Calculated properties

compound; symmetry; case; theory; remark; result; observed
orthorhombic Ru2AlKO6; Imm2, No. 44; -; WC; doubtful: the average over energy may be far from the value at the Fermi level itself, and can even change the other way; average DOS within approximately ±0.2 eV of the Fermi level 0.608 states/eV per atom; -
trigonal Cd3Se2Te; P-3m1, No. 164; -; GGA-PBE; -; volume 25.1 Å^3/atom; -
monoclinic Ni3Pt; C2/m, No. 12; uniaxial strain ε = -1% along [010]; GGA-PBE; -; "largest Ni–ligand distance in the first coordination shell 2.800 Å; strain averaged over the two transverse directions 0.350 %"; -
Cs2CaH2Cl2; P4/mmm; on the lattice of Rb2CaH2Cl2; PBE+D4; -; effective mass of electrons 1.28 m0; -
wurtzite indium(III) antimonide; P6_3mc, No. 186; -; GGA-PBE; -; volume 36.5 Å^3/atom; InSb (F-43m): volume 34.12 Å³/atom (diffraction)
trigonal GaInNAs; P3m1, No. 156; -; SevenNet-l3i5 (machine-learned potential); -; volume 19.7 Å^3/atom; -
RuCoAl2; P4/mmm; +4.5% shear strain between [110] and [001]; GGA-PBEsol; -; theoretical band gap Eg 0.00 eV; -
zinc-blende gallium(III) phosphide; -; -; GGA-PBE; -; volume 20.8 Å^3/atom; volume 20.24 Å³/atom (diffraction)
baddeleyite-type hafnium dioxide; -; under biaxial strain of +1.2% in the (001) plane; r²SCAN; doubtful; "reciprocal of the direction-averaged inverse hole effective mass 2.425 m0; strain energy 4.391 meV per atom"; -
hexagonal HfCa3CAs2; P-6m2, No. 187; -; GGA-PBEsol; -; formation energy from the elements -0.47 eV per atom; -
rock-salt lanthanum monoantimonide; Fm-3m, No. 225; -; LDA; -; average DOS within approximately ±0.2 eV of the Fermi level 0.137 states/eV per atom; -
orthorhombic SnHfO4; Cmmm, No. 65; -; HSE06@PBE; -; theoretical band gap Eg 4.37 eV; -